DFT results

## SbSeBr (No. 186)
HSE06+D3(BJ) results
formation energy: -0.51 eV/atom

## Nb2SnSe6 (No. 164)
rVV10 results
elastic constant C33: 47.90 GPa
elastic constant C44: 12.10 GPa
Poisson's ratio (Hill average): 0.258

## ordered Ga0.2Al0.8N (No. 44), under uniaxial strain of +1% in the [100] direction
DFT (PBEsol) results
volume: 10.7 Å³/atom

## cotunnite (PbCl2) (No. 62)
DFT (PBEsol) results
elastic Debye temperature: 148.0 K
expt.: Debye temperature 148.7 K (orthorhombic, single crystal, 298 K, from elastic constants, isotropic Hill average from single-crystal elastic constants, Brillouin scattering)

## rhombohedral Sb2Te3
HSE06+D3(BJ) results
volume: 30.4 Å³/atom
expt.: volume 31.97 Å³/atom (302 K, diffraction)

## KNa2SbO4 (No. 121)
DFT (PBEsol) results
remark: doubtful
hole mass (harmonic mean over directions): 4.329 m_e

## BaCuAgSnGe (No. 44)
r2SCAN meta-GGA results
remark: doubtful: the cell is unstable against strain in DFT
shear modulus (Hill average): 27.05 GPa
Young's modulus (Hill average): 70.86 GPa
Poisson's ratio (Hill average): 0.310
longitudinal speed of sound in a polycrystal: 3.728 km/s
transverse speed of sound in a polycrystal: 1.957 km/s
elastic Debye temperature: 227.5 K

## Nb2MoRu9 (P-3m1)
r2SCAN meta-GGA results
density of states within about 0.4 eV of the Fermi level: 1.012 states/eV per atom

## LaSeO3F (No. 2), under uniaxial strain of -4.5% in the [001] direction, other dimensions fixed
r2SCAN meta-GGA results
lowest optical phonon at the zone centre (negative if imaginary): 35.97 cm⁻¹
mean electronic relative permittivity: 2.845
long-wavelength refractive index (mean over directions): 1.687

## Zn2Cd2SSe2Te (No. 1)
DFT-LDA results
remark: doubtful: it includes the strain energy of another functional's geometry
formation energy: -0.57 eV/atom

## Ca2YS3 (No. 164)
DFT (PBEsol) results
remark: without LO-TO splitting
highest zone-center phonon: 307 cm-1

## Tl2MoCl6 (No. 225)
DFT (PBEsol) results
magnetic moment: 0.22 μB/atom

## TiPdGe (P-62m), +1.2% biaxial strain in the (0001) plane
r2SCAN meta-GGA results
remark: without LO-TO splitting
highest zone-center phonon: 254 cm-1

## MgGaTlSe2Te2 (C2), +1.5% shear strain between [001] and [010]
r2SCAN meta-GGA results
energy relative to the unstrained cell: 0.419 meV/atom
shear stress: 0.288 GPa

## L12 ZrRh3, +2.4% equibiaxial strain in (111)
DFT (PBEsol) results
density of states within about 0.2 eV of the Fermi level: 0.937 states/eV per atom
mean Fermi velocity: 4.154 10⁵ m/s
energy relative to the unstrained cell: 25.01 meV/atom
mean in-plane stress, positive in tension: 10.54 GPa

## CuAl5 (No. 47)
r2SCAN meta-GGA results
volume: 15.1 Å³/atom